tetragonal ordered Sr₀.₅Ca₀.₅ZrO₃ (space group P4/mmm, #123) / HSE / calculated min. direct gap: 5.330 eV
beta-HGaO₂, +2% biaxial strain in the (001) plane, other dimensions held / optB88-vdW / calculated min. direct gap: 2.953 eV; vs measured: HGaO2 (Pnma): band gap = 4.9 eV (nanostructure, UV-vis absorption)
monoclinic ordered Sn₀.₂Si₀.₃Ge₀.₅ (space group C2, #5), -3% uniaxial strain along [100], other dimensions held / GGA-PBE / calculated min. direct gap: 0.783 eV
trigonal Al₅GaN₆ (space group P3m1, #156) / GGA-PBE / calculated min. direct gap: 3.475 eV
tetragonal AlScLa₂O₆ (space group P4/mmm, #123), at 3 GPa / rSCAN / calculated min. direct gap: 3.413 eV
orthorhombic ordered Ga₀.₇₅Al₀.₂₅P (space group Amm2, #38) / GW (G0W0 from PBE) / calculated min. direct gap: 2.155 eV
InAl5PAs5 (space group Cm) / GGA-PBEsol / calculated min. direct gap: 1.435 eV
niobium iron antimonide half-Heusler, +4.5% uniaxial strain along [001], other dimensions held / GW (G0W0 from PBEsol) / calculated min. direct gap: 0.776 eV
tetragonal ordered CuGa₀.₅Al₀.₅S₂ (space group I-4, #82), on the lattice of Cu2GaAlSe4 / DFT-LDA / calculated min. direct gap: 0.275 eV
α-mercury diiodide (space group P4₂/nmc, #137), -1.2% biaxial strain in the (001) plane / PBEsol0 / calculated min. direct gap: 2.617 eV; vs measured: unstrained HgI2 (P42/nmc): band gap = 2.15 eV (298 K)
Pb2SnTiO6 (space group P4mm) / GGA-PBEsol / calculated min. direct gap: 2.067 eV
tetragonal hafnium germanate (space group I-4m2, #119) / GW (G0W0 from PBE) / calculated min. direct gap: 5.347 eV